compound & space group & system & theory & remark & result & experiment \\
\hline
monoclinic AgCdInSe3 & Cm, no. 8 & (010) facet, 10.7 Å thick film & HSE12s & - & theoretical smallest direct gap 1.907 eV & - \\
tetragonal MoTa2W9 & I4/mmm, no. 139 & - & HSE06 & - & density of states within about 0.4 eV of the Fermi level 0.298 states/eV per atom & - \\
cubic CHf2Ru6 & Fm-3m, no. 225 & substitutional nitrogen on the carbon site, 1-in-4 replacement & PBEsol & - & density of states within about 0.4 eV of the Fermi level 0.981 states/eV per atom & - \\
rhombohedral CoI3 & R-3, no. 148 & - & HSE06 & doubtful: it includes the strain energy of another functional's geometry & energy of formation -0.35 eV per atom & - \\
monoclinic KRbSe5 & Cm, no. 8 & (010) facet, 12.6 Å thick film & r²SCAN & - & ionization potential 4.51 eV & - \\
orthorhombic Pb6S7Sn & Immm, no. 71 & neutral interstitial copper, 28-site supercell & r²SCAN & - & largest shift of a host atom 0.731 Å & - \\
hexagonal B2CaPt8Sr & P6/mmm, no. 191 & - & r2SCAN+SOC & - & density of states within about 0.4 eV of the Fermi level 0.471 states/eV per atom & - \\
hexagonal AuSiY & P63/mmc, no. 194 & neutral vacant yttrium site, 24-site supercell & HISS & - & density of states within about 0.4 eV of the Fermi level 0.348 states/eV per atom & - \\
zinc-blende lithium bromide & - & substitutional iodine on the bromine site, 1-in-27 replacement & GW (G0W0 from r2SCAN) & - & theoretical widest gap near the Fermi level 7.254 eV; theoretical gap between filled and empty levels 7.254 eV & undoped LiBr (Fm-3m): optical gap 7.2 eV (lowest absorption peak) \\
monoclinic CuLa3Pt & C2/m, no. 12 & (010) facet, 8.1 Å thick film & HSEsol & - & work function 2.90 eV & - \\
rhombohedral C3W2Zr2 & R-3m, no. 166 & substitutional iron on the tungsten site, 1-in-8 replacement & r²SCAN & - & lattice constant a 3.171 Å; lattice constant c 30.43 Å; mean distance from the doped site to its 3 nearest neighbours 2.072 Å; change in volume per atom -0.366 % & - \\
Cs2TlVSe4 & I-42m & Cd substituting for Tl, 1 in 4 & r²SCAN & - & net spin moment of the cell 1 μB; largest spin moment on one atom 0.602 μB & - \\